PET-OMAD-S (machine-learned potential) run on monoclinic GaAlN2 (Cm) finished: mean atomic volume = 10.9 Å³ per atom
PET-OMAD-S (machine-learned potential) run on Si2CGe (P-4m2), +1% biaxial strain in the (001) plane finished: mean atomic volume = 15.2 Å³ per atom
SevenNet-l3i5+D3(BJ) (machine-learned potential) run on rhombohedral InGaS3 (R3c), +1.5% equibiaxial strain in (0001) finished: mean atomic volume = 20.7 Å³ per atom
DFT (PBEsol) run on orthorhombic BaCaZr2O6 (Pmm2) finished: mean atomic volume = 14.3 Å³ per atom
MACE-MPA-0 (machine-learned potential) run on hexagonal Co2Pd2SiGe (P-6m2), pressure: 4 GPa finished: mean atomic volume = 12.6 Å³ per atom
DFT (PBEsol) run on monoclinic Y2ScInN4 (P2/m) finished: mean atomic volume = 13.1 Å³ per atom
PET-OMat-S (machine-learned potential) run on rhombohedral CuAuO2 (R-3m), pressure: 6 GPa finished: mean atomic volume = 11.7 Å³ per atom
rSCAN run on hexagonal Pt4GeSn (P-6m2) finished: mean atomic volume = 16.3 Å³ per atom
DFT (PBE) run on monoclinic Tl6AsSbO6 (Cm) finished: mean atomic volume = 23.3 Å³ per atom
DFT (PBEsol) run on 2H-AgNiO2 (P63/mmc) finished: mean atomic volume = 11.1 Å³ per atom; vs observed: AgNiO2 (R-3m): volume = 11.45 Å³/atom (diffraction)
PET-MAD-S 1.6 (machine-learned potential) run on YLuP4C4 (P4/m) finished: mean atomic volume = 15.8 Å³ per atom
DFT (PBE) run on zinc-blende GaAs (F-43m) finished: mean atomic volume = 23.7 Å³ per atom; vs observed: volume = 22.59 Å³/atom (diffraction)
DFT (PBEsol) run on Ta2W3Ge2Si8 (Fmm2), +1% biaxial strain in the (001) plane finished: mean atomic volume = 14.3 Å³ per atom
PET-OMat-S (machine-learned potential) run on monoclinic HfTiSi2 (P21/m), -1% [010] uniaxial strain finished: mean atomic volume = 16.1 Å³ per atom
DFT-LDA run on trigonal KAgI2 (P-3m1) finished: mean atomic volume = 32.1 Å³ per atom
optB88-vdW run on B2 RuTi (Pm-3m) finished: mean atomic volume = 14.6 Å³ per atom; vs observed: volume = 14.42 Å³/atom (diffraction)